DFT results

DFT (PBE) predicts that the zinc-blende aluminum arsenide (110) surface in No. 216 (4.1 Å thick layer) has a ⟨d_NN⟩ of 2.416 angstrom, a film thickness (nucleus to nucleus) of 2.487 angstrom and a minimum interatomic distance of 2.416 angstrom. rev-vdW-DF2 predicts that the (001) surface of LaNbO4 (lanthanum niobate) in No. 88 (5.9 Å thick layer) has a conduction band minimum below the vacuum level of 2.82 eV. r2SCAN meta-GGA predicts that C-site B (BC) (site 1 of 5) in 15R-silicon carbide in No. 160 (1 in every 20 substituted) (remark: doubtful: it includes the strain energy of another functional's geometry) has a substitution energy E_sub of 2.43 eV. DFT (PBEsol) predicts that the ordered Zr0.5Ti0.5N (10-10) surface in No. 166 (5.4 Å thick layer) (remark: doubtful: it includes the strain energy of another functional's geometry) has an E_surf of 2.83 J/m². DFT (PBEsol) gives the CaC2-type strontium carbide (110) surface (14.6 Å thick layer) (remark: doubtful: it includes the strain energy of another functional's geometry) an E_surf of 0.40 J/m². DFT-LDA predicts that Ba-site Y (YBa) in ordered BaZr0.5Ti0.5O3 in No. 99 (1 in every 6 substituted) has a lattice parameter a of 5.656 angstrom, a lattice parameter c of 4.110 angstrom and an atomic volume change ΔΩ/Ω_0 of -1.256 %. DFT (PBE) gives NiAl (nickel monoaluminide) in No. 166 a ΔH_f of -0.42 eV per atom. As measured, NiAl (Pm-3m) has a formation enthalpy of -0.6136 eV/atom. r2SCAN+D3(BJ)-ATM predicts that the (311) surface of cubic SrF2 in Fm-3m (8.8 Å film) has a calculated direct band gap of 5.904 eV. DFT (PBEsol) gives the (11-20) surface of Al2PAs in R3m (5.9 Å film) an E_surf of 0.94 J/m². r2SCAN meta-GGA gives the ordered Hf0.5Ti0.5Ge0.5Si1.5 (100) surface in No. 5 (4.3 Å thick layer) (remark: doubtful: it includes the strain energy of another functional's geometry) an E_surf of 1.47 J/m². DFT (PBE) predicts that 2H-Si0.5Ge0.5 has a cell volume per atom of 22.1 Å^3/atom. PBE+D3(BJ) gives a 2D form of ordered GaTe0.5Se0.5 in No. 160 (1-layer slab) a calculated bandgap energy of 1.23 eV. Experimentally, GaTe0.5Se0.5 (alloy, monoclinic, C2/m) has a band gap of 1.8 eV (nanostructure, photoluminescence). revPBE+D3(BJ) gives beta-aluminum hydride a bulk modulus B of 34 GPa. In the lab, AlH3 (R-3c) shows a bulk modulus of 40 GPa. DFT (PBEsol) gives a neutral Al vacancy defect (VAl) (site 3 of 3) in InGa2Al3N6 in No. 156 (36-atom host supercell) a mean radial shift ⟨Δr⟩ of the defect's first neighbours (negative if inward) of 0.318 angstrom and a maximum atomic displacement in the host lattice of 0.335 angstrom. DFT (PBEsol) predicts that Fe4Ni in No. 87 has a magnetic moment per atom of 2.15 μ_B/atom. In experiments on Fe0.8Ni0.2 (alloy), the saturation moment per atom is 2.22 μB. PBE0 predicts that Y5In3O12 in P1 (remark: doubtful: it includes the strain energy of another functional's geometry) has a ΔH_mix relative to In2O3 (Pbcn) and Y2O3 (Pbcn) of 1.313 meV per atom. HSE06 hybrid DFT predicts that a sheet of In3AlGa2Se3Te3 (remark: doubtful) has an ionization potential of 5.28 eV. DFT (PBEsol) predicts that a 2D form of VSnSe4 in No. 12 (1-layer slab) has a vacuum work function of 5.38 eV. DFT (PBEsol) predicts that Sr2Ca2SiGe in Pmn21 has a cell volume per atom of 29.6 Å^3/atom. optB86b-vdW predicts that the (110) surface of cristobalite-like GeSe2 in I-42d (8.2 Å film) has a conduction band minimum below the vacuum level of 4.66 eV. DFT (PBE) predicts that Se-site Bi (BiSe) in rock-salt lead selenide (1 in every 16 substituted) has a lattice parameter a of 6.239 angstrom, an average bond length at the dopant site (6 nearest neighbors) of 3.197 angstrom and an atomic volume change ΔΩ/Ω_0 of 0.986 %. DFT (PBEsol) predicts that the BaSb2 (010) surface in No. 12 (10.3 Å thick layer) (remark: doubtful: it includes the strain energy of another functional's geometry) has an E_surf of 0.43 J/m². DFT-LDA gives CuCrS2 (copper chromium disulfide) in No. 160 a calculated E_gap (HOMO-LUMO) of 0.111 eV. HSE06@PBE gives the (100) surface of beta-Ga2O3 in C2/m (17.9 Å film) a calculated bandgap energy of 3.96 eV. Experiment gives bulk Ga2O3 (β, C2/m) an optical gap of 4.7 eV (single crystal, (100) face, UV transmission).